Computed values

Crystal & Space group & Case & Theory & Result & expt. \\
\hline
Sb2S2Se & R-3m & - & rVV10 & computed minimum direct band gap 0.281 eV & Sb2S2Se (alloy, Pnma): band gap = 1.42 eV (film, optical transmission) \\
KNaTl2I4 & P2/m & +3% axial strain in the [100] direction & evGW@r²SCAN & computed minimum direct band gap 4.821 eV & - \\
pyrochlore Lu2Ti2O7 & Fd-3m & - & PBEsol & computed minimum direct band gap 2.626 eV & - \\
CsLiGeF6 & P312 & +3% (0001) biaxial strain & WC & computed minimum direct band gap 6.111 eV & - \\
NaAlSiO4 & I-4 & - & RS-DDH & computed minimum direct band gap 9.014 eV & - \\
AgMgInS3 & Cm & - & HISS+SOC & computed minimum direct band gap 2.346 eV & - \\
AuBO2 & Cc & - & mBJ & computed minimum direct band gap 1.863 eV & - \\
MgCN2 & R-3m & -2% uniaxial strain along [11-20] & LDA & computed minimum direct band gap 4.401 eV & - \\
Y2O2S & P63/mmc & - & sX-LDA & computed minimum direct band gap 3.625 eV & - \\
CsAg2Cl3 & Immm & on the lattice of RbAg2Cl3 & HSE06 & computed minimum direct band gap 3.721 eV & - \\
GeSi3 & Cmcm & -1.5% biaxial strain in the (001) plane & r²SCAN0 & computed minimum direct band gap 1.713 eV & - \\
YScGe2O7 & C2 & -1.6% (001) biaxial strain & DD-RSH-CAM & computed minimum direct band gap 7.972 eV & - \\
LuScCu2O2S2 & P4mm & - & HSE06 & computed minimum direct band gap 2.533 eV & - \\
AuPbAs & R3m & - & PBE0 & computed minimum direct band gap 1.201 eV & - \\
MgCd2Be2Te5 & I-4m2 & +2.25% shear, axes [001] and [110] & r²SCAN+D3(BJ) & computed minimum direct band gap 2.096 eV & - \\
Rb2GeF2Cl4 & I4/mmm & keeping the Cs2GeF2Cl4 lattice & r2SCAN & computed minimum direct band gap 3.620 eV & - \\
YGaTe2 & Amm2 & - & HSE06 & computed minimum direct band gap 0.641 eV & - \\
Sr2NH & P-3m1 & keeping the Ba2NH lattice & DD-r²SCANH & computed minimum direct band gap 3.130 eV & - \\
K2NaLiSSe & Pmm2 & +1% biaxial strain in the (100) plane & WC & computed minimum direct band gap 2.462 eV & - \\
Tl2SiCl6 & Fm-3m & - & LDA & computed minimum direct band gap 2.747 eV & - \\
Li2Ta2SeS3 & P3m1 & - & HISS & computed minimum direct band gap 1.794 eV & - \\
I-Cu2WS4 & I-42m & - & DD-r²SCANH & computed minimum direct band gap 2.947 eV & - \\
Li3NbSeTe3 & R3m & - & r²SCAN0 & computed minimum direct band gap 1.846 eV & - \\
CsSrGaCl6 & P312 & - & r²SCAN+SOC & computed minimum direct band gap 4.298 eV & - \\
Zr3Pt4P4 & I-42m & - & HISS & computed minimum direct band gap 1.625 eV; hole effective mass m_h* harmonically averaged over directions 0.297 mₑ & - \\
Mg2CdZnO4 & P4mm & -3% (001) biaxial strain & HSE06 & computed minimum direct band gap 2.982 eV & - \\
SrCd4Se2S3 & Immm & - & HSE06 & computed minimum direct band gap 1.587 eV & - \\
MgHgZn2Se4 & P3m1 & - & LDA & computed minimum direct band gap 0.310 eV & - \\
BaMoO4 & Cmcm & on the lattice of SrMoO4 & GW (G₀W₀@PBEsol) & computed minimum direct band gap 6.130 eV & unstrained BaMoO4 (scheelite, I41/a): optical gap = 4.3 eV (powder, solid-state synthesis at 900 C, crystallite size 154 nm, UV-Vis absorption) \\
CsY2TlS4 & P-6m2 & - & rVV10+SOC & computed minimum direct band gap 2.482 eV & - \\
TaSe2H & R3m & - & MS-PBEl & computed minimum direct band gap 2.067 eV & - \\
Ga2B4As3Sb3 & P3m1 & +1% (0001) biaxial strain & M08-SO & computed minimum direct band gap 3.008 eV & - \\